Calculated properties

Se₈SiTa₄(001) surface (space group F-43m), film 5.2 angstroms in thickness / rVV10 (remark: doubtful: it includes the strain energy of another functional's geometry) / E_surf: 0.48 J/m^2
Hf₂N₃NbZr (space group R3m) / PET-OMat-S (machine-learned potential) (remark: without LO-TO splitting) / highest Γ-point phonon frequency: 553 cm-1
CsMgRbSn (space group Amm2), neutral Mg monovacancy (V_Mg), 32-atom supercell / HSE06 / average nearest-neighbor outward relaxation at the defect site: 0.078 Å / maximum host-atom displacement: 0.127 Å
rutile GeO2 (space group P42/mnm) / r2SCAN / average volume per atom: 9.3 Å^3/atom [lab value: volume 9.23 Å³/atom (diffraction)]
RbFeS2 (space group C2/c), (001) surface, 9.5 Å film / r2SCAN (remark: doubtful: it includes the strain energy of another functional's geometry) / E_surf: 0.45 J/m^2
hcp Ba / WC / near-Fermi-level density of states (DOS, window half-width ≈ 0.2 eV): 1.666 states/eV per atom / avg. Fermi velocity vF: 2.386 10⁵ m/s
Pt₂SiY(100) surface (space group Pnma), film 3.6 angstroms in thickness / r2SCAN / workfunction: 4.11 eV
AgCuMg₃Y₃Zn (space group P-6), neutral antisite Mg on the Y sublattice (Mg_Y), 27-atom supercell / r2SCAN / average nearest-neighbor outward relaxation at the defect site: -0.040 Å / maximum host-atom displacement: 0.072 Å
NiSi₂Sr(11-20) surface (space group R3m), film 5.8 angstroms in thickness / r2SCAN / E_surf: 0.94 J/m^2
AuOY (space group P4/nmm), Zr replacing Y (Zr_Y), 1/8 substitution / r2SCAN+SOC / substitutional energy: 0.70 eV
LaO₆PtSb (space group P312), neutral Sb interstitial (Sbᵢ), supercell size: 54 atoms, reference: pure elements / r2SCAN / energy of formation: 2.65 eV
H₄KRb₃ (space group Pm-3m), neutral K monovacancy (V_K), 32-atom supercell / r2SCAN (remark: doubtful: the moment doesn't fit the electron count, so bands are partly filled on this k-mesh) / total spin moment ms of the cell: 0.766 μB / largest local spin magnetic moment μ_spin: 0.086 μB
CoIr(001) surface (space group I4₁/amd), film 5.6 angstroms in thickness / rVV10 / net magnetic moment μ: 0.41 μB per atom
infinite-layer CaCuO₂, Ni replacing Cu (Ni_Cu), 1/8 substitution / HSE06 (remark: doubtful: the cells may be in different spin or electronic states, so their differences needn't come from the stated change) / near-Fermi-level density of states (DOS, window half-width ≈ 0.4 eV): 0.000 states/eV per atom
SrPtGa (space group P63/mmc), Hg substituting for Ga, 1 in 8 / r2SCAN / lattice constant a: 4.385 Å / c lattice constant: 8.741 Å / ⟨d⟩ from the doped site to its 3 NNs: 2.726 Å / ΔV/V (per-atom volumes): 0.467 %
Br₄Cl₂Rb₂Tc (space group I4/mmm) / PBEsol / formation enthalpy: -1.21 eV atom⁻¹
Hf₂SSe₃ (space group Pmn2₁) / mTASK / conduction-band effective mass: 0.59 m0
Co₄NiPd (space group P-6m2) / PBEsol / lattice constant a: 2.534 Å / c lattice constant: 12.14 Å / calculated density: 9.861 g/cm^3 / nearest-neighbor distance averaged over all atoms: 2.431 Å / minimum nearest-neighbour distance: 2.397 Å
Ag₂Co₂Cu(11-20) surface (space group R3m), film 8.0 angstroms in thickness / r2SCAN / near-Fermi-level density of states (DOS, window half-width ≈ 0.2 eV): 0.472 states/eV per atom / largest local spin magnetic moment μ_spin: 2.067 μB
Ir₂MgTi₂ (space group P4/mbm) / r2SCAN / average volume per atom: 16.3 Å^3/atom
GeHfNi(010) surface (space group Pnma), film 3.8 angstroms in thickness / PET-OMat-S (machine-learned potential) / E_surf: 1.74 J/m^2
C₅Ge₂Si₅ (space group P3m1) / r2SCAN+SOC / near-Fermi-level density of states (DOS, window half-width ≈ 0.4 eV): 0.099 states/eV per atom
Cd₄S₄SeZn(11-20) surface (space group R3m), film 4.1 angstroms in thickness / LDA / EA: 4.00 eV
Cu₂GaIn (space group P4/mmm) / PBEsol / near-Fermi-level density of states (DOS, window half-width ≈ 0.4 eV): 0.318 states/eV per atom